Computed values

## CeNiC$_{2}$ (Amm2)
B3LYP results
spin moment of Ce: 0.98 μB
experimental value: ordered moment 0.25 μB (orthorhombic CeNiC2 type, for Ce, neutron diffraction)

## CeCu2Si2 (I4/mmm)
DFT-r2SCAN results
spin moment of Ce: 0.80 μB
experimental value: ordered moment 0.1 μB (ThCr2Si2 type, for Ce, incommensurate spin-density-wave order, neutron diffraction)

## filled skutterudite CeFe4P12 (Im-3)
B3LYP results
spin moment of Ce: 0.88 μB

## CeCoIn$_{5}$ (P4/mmm)
r2SCAN0 results
spin moment of Ce: 1.07 μB
spin moment of Co: 2.16 μB

## Ru$_2$CeSi$_2$ (I4/mmm)
revPBE+D3 results
spin moment of Ce: 0.30 μB

## CePO$_{4}$ (cerium phosphate) (P2$_{1}$/c)
optB88-vdW results
spin moment of Ce: 0.95 μB

## skutterudite CeOs$_{4}$P$_{12}$
AM05 results
spin moment of Ce: 0.00 μB

## CeVO$_{4}$ (cerium vanadate) (I4$_{1}$/amd)
HSE06+D3 results
spin moment of Ce: 0.94 μB

## CeTe$_{3}$ (cerium tritelluride) (Cmcm)
BLYP results
remark: it relaxed far from the starting structure
spin moment of Ce: 0.78 μB

## C15 Laves phase CeIr$_{2}$
vdW-DF2 results
spin moment of Ce: 0.00 μB

## NaCeP2Se6 (P21/c)
r2SCAN+D3 results
spin moment of Ce: 1.00 μB

## tetragonal CeC2 (I4/mmm)
RPBE results
spin moment of Ce: 0.00 μB
experimental value: ordered moment 1.74 μB (tetragonal, for Ce, 4.2 K)

## CeB$_{4}$ (cerium tetraboride) (P4/mbm)
SCAN results
spin moment of Ce: 0.45 μB

## C15 CePt$_{2}$
r2SCAN+rVV10 results
spin moment of Ce: 0.99 μB

## Ce$_{3}$Al (P6$_{3}$/mmc)
optB88-vdW results
spin moment of Ce: 0.64 μB

## Ce$_{3}$Ga$_{3}$Ge$_{2}$O$_{10}$S$_{3}$ (P-62c)
optB88-vdW results
spin moment of Ce: 0.92 μB

## CeNi$_{2}$Al$_{3}$ (P6/mmm)
optB88-vdW results
spin moment of Ce: 0.00 μB